First-principles data

elemental silicon (P1̄, triclinic)
functional: DFT-r2SCAN
computed largest eigenvalue gap in the neighborhood of the Fermi level: 0.434 eV
computed occupied-unoccupied gap: 0.434 eV
observed: Si (diamond cubic, Fd-3m): band gap 1.1 eV